| Crystal | Space group | System | Theory | Remark | Result | lab value |
|---|---|---|---|---|---|---|
| trigonal Cu₂BaGeS₄ | No. 152 | neutral point defect Hᵢ, 24-atom cell | DFT-r2SCAN | - | largest displacement of a host atom 1.012 Å | - |
| trigonal MgI₂ | No. 156 | 2D sheet, 2 layers | r²SCAN+D3(BJ) | - | conduction-band effective mass 0.40 m_e | - |
| monoclinic Sn₂KSe₄ | No. 8 | - | DFT-HSE06 | - | formation energy from the elements -0.68 eV/atom | - |
| D019 InTi₃ | - | point defect Zn_In, 1 in 6 | optPBE-vdW | - | DOS within ~0.4 eV of E_F 1.343 states/eV per atom | - |
| triclinic Cu₂GeTe₃ | No. 1 | neutral point defect Te_Ge (site 1 of 4), 24-atom cell, from the pure elements | DFT (LDA) | - | formation energy 1.08 eV | - |
| hexagonal Au₂InSb | No. 187 | neutral point defect Sb_In, 32-atom cell | WC | - | DOS within ~0.4 eV of E_F 0.405 states/eV per atom | - |
| (010) monoclinic BiRhSr surface | No. 11 | 6.8 Å film | DFT-r2SCAN | - | nearest-neighbor distance averaged over all atoms 2.762 Å; slab thickness d between the centres of the outermost atoms 4.600 Å; minimum interatomic distance 2.623 Å | - |
| (112̄0) trigonal Ca₂RaAs₂ surface | No. 164 | 4.9 Å film | DFT-HSE06 | - | calculated band gap 1.59 eV | - |
| rocksaline MoMgN₂ | - | - | DFT-r2SCAN | - | cell volume per atom 9.6 Å3/atom | volume = 9.68 Å³/atom (298 K, diffraction) |
| HfCdF₆ | - | thin film exposing the (001) face, about 8 Å thick, with H for the outermost F | DFT-r2SCAN | - | E_vac − E_CBM 4.11 eV | - |
| chalcopyrite-type SnZnSb₂ | - | point defect C_Sb, 1 in 16 | DFT-HSE06 | - | calculated max. energy gap near E_F 0.298 eV; calculated energy gap between occupied and unoccupied states 0.000 eV | undoped SnZnSb2 (I-42d): band gap = 0.4 eV |
| rhombohedral Nb₃TiC₃ | No. 160 | neutral point defect V_C (site 2 of 3), 28-atom cell | r²SCAN+SOC | - | DOS within ~0.4 eV of E_F 0.451 states/eV per atom | - |
| rhombohedral Sn₂Rb₂O₃ | No. 166 | point defect Bi_Sn, 25% Bi | AM05 | doubtful | total spin magnetic moment of the cell 0.257 Bohr magnetons; largest local spin magnetic moment μ_spin 0.102 Bohr magnetons | - |
| tetragonal Ag₅Pt₃ | No. 123 | point defect Cd_Ag (site 2 of 3), 1 in 20 | mBEEF | doubtful | DOS within ~0.4 eV of E_F 0.703 states/eV per atom | - |
| HfB12 | Fm-3m | (001) surface, 11.0 Å film | TM | - | calculated band gap 0.00 eV | - |
| CaSn4Se5 | Immm | - | DFT-PBEsol | doubtful: the k-points may have missed a band edge, or a crossing of bands | calculated max. energy gap near E_F 0.292 eV | - |
| CaNi2O5 | Pmmn | (100) surface, 3.6 Å film | r²SCAN+rVV10 | doubtful: it includes the strain energy of another functional's geometry | surface formation energy 0.67 J/m^2 | - |
| (100) tetragonal MoTa₂ surface | No. 129 | 8.0 Å film | DFT-r2SCAN | - | DOS within ~0.2 eV of E_F 0.999 states/eV per atom | - |
| Ge2Si9C | Cm | neutral Si vacancy (site 2 of 5), 48-atom cell | DFT-r2SCAN | - | calculated energy gap between occupied and unoccupied states 0.000 eV | - |
| (001) orthorhombic Pd₂B surface | No. 58 | 7.8 Å film | DFT-HSE06 | doubtful: it includes the strain energy of another functional's geometry | surface formation energy 1.98 J/m^2 | - |
| tetragonal PdV₂ | No. 129 | - | DFT-r2SCAN | - | DOS within ~0.4 eV of E_F 0.895 states/eV per atom; polycrystalline shear modulus in the Voigt-Reuss-Hill approximation 52.79 GPa; Young's modulus (Voigt–Reuss–Hill average) 145.1 GPa; second-order elastic constant C11 266.0 GPa; second-order elastic constant C12 157.2 GPa; second-order elastic constant C13 159.5 GPa | - |
| (100) orthorhombic CdCa₂AsSb surface | No. 36 | 8.8 Å film | HSEsol | - | calculated lowest direct band-gap energy E_dir 1.099 eV | - |
| monoclinic Zn₂Cd₃MgTe₅Se | No. 8 | - | DFT-r2SCAN | - | conduction-band effective mass 0.14 m_e | - |
| cubic AgPdSc₂ | No. 225 | neutral point defect V_Ag, 32-atom cell, from the pure elements | optB88-vdW | doubtful: it includes the strain energy of another functional's geometry | formation energy 1.07 eV | - |
| orthorhombic SnZrAg₆Se₈ | No. 38 | - | MS1 | doubtful: it includes the strain energy of another functional's geometry | formation energy from the elements -0.29 eV/atom | - |
| trigonal ZrPt₃TeSe₇ | No. 156 | - | N12 | - | DOS within ~0.4 eV of E_F 0.282 states/eV per atom | - |
| (110) tetragonal Nb₃Ta₂Zr surface | No. 123 | 7.0 Å film | AM05 | - | DOS within ~0.2 eV of E_F 1.452 states/eV per atom | - |
| RhSbS | P213 | - | r²SCAN+rVV10 | - | calculated band gap 1.14 eV | - |
| tetragonal Zn₂AgMg | No. 119 | neutral point defect Zn_Ag, 32-atom cell, from the pure elements | PET-MAD-S 1.6 (machine-learned potential) | - | formation energy 0.23 eV | - |
| orthorhombic GeTiO₄ | No. 47 | - | DFT-PBEsol | - | formation energy from the elements -2.42 eV/atom | - |
| (101̄0) rhombohedral CuAuRh₂Sc₄ surface | No. 166 | 6.6 Å film | HISS | - | DOS within ~0.2 eV of E_F 0.512 states/eV per atom | - |
| alpha-Co | No. 194 | point defect Re_Co, 1 in 36 | MACE-MPA-0 (machine-learned potential) | - | energy of substitution 0.40 eV | - |